Simulation summary

| crystal | space group | case | functional | remark | result | measured |
|---|---|---|---|---|---|---|
| triclinic C5H6N2O4 | P-1, #2 | at 6 GPa | r2SCAN+D3(BJ) | - | V/N 7.5 Å³ per atom | C5H6N2O4 (P-1) at ambient pressure: volume 9.88 Å³/atom (293 K, diffraction) |
| Ta2W5 | C2/m | - | DFT (PBEsol) | - | calculated bandgap energy 0.00 eV | - |
| orthorhombic TaFe2B | Cmcm, #63 | - | DFT (PBEsol) | - | net spin moment 0.59 μB per atom | - |
| orthorhombic NbNiPt | Pma2, #28 | at the lattice parameters of NbCuNi | HISS | - | average DOS within approximately ±0.4 eV of the Fermi level 0.769 states/eV per atom | - |
| rhombohedral PbIn2SnO6 | R-3, #148 | - | r2SCAN meta-GGA | - | crystal density 6.821 g/cc; average nearest-neighbor distance 2.153 angstrom; unit-cell parameter a 5.568 angstrom; mean distance between the lead site and the 6 closest atoms 2.582 angstrom | - |
| tetragonal HgCoC4N4Se4 | I-4, #82 | (001) in-plane biaxial strain of +1.6% | HSE06 hybrid DFT | - | calculated bandgap energy 3.19 eV | - |
| monoclinic Y2Ag2Cd3 | C2/m, #12 | at the lattice parameters of Y2Ag2Al3 | r2SCAN meta-GGA | - | average DOS within approximately ±0.2 eV of the Fermi level 0.652 states/eV per atom | - |
| tetragonal La2Lu2Ge2O | I4/mmm, #139 | - | DFT (PBEsol) | - | softest optical mode frequency at q = 0 (negative if unstable) 73.91 cm^-1 | - |
| tetragonal AgNi3Al4 | P4/mmm, #123 | - | DFT (PBEsol) | - | V/N 12.7 Å³ per atom | - |
| rhombohedral HgZn3S2Te2 | R3m, #160 | - | MACE-MPA-0 (machine-learned potential) | - | V/N 26.5 Å³ per atom | - |
| hexagonal LuHgPb | P6_3/mmc, #194 | - | HISS | doubtful: the cell's symmetry or starting geometry may have kept it from a lower structure | V/N 25.4 Å³ per atom | - |
| 1T-palladium diselenide | - | under +1.2% shear between [0001] and [1-100] | PET-OMAD-S (machine-learned potential) | doubtful: it relaxed to a cell whose proportions differ from the given one's by over 8% | E(ε) − E(0) 0.127 meV per atom; shear stress 0.195 GPa | - |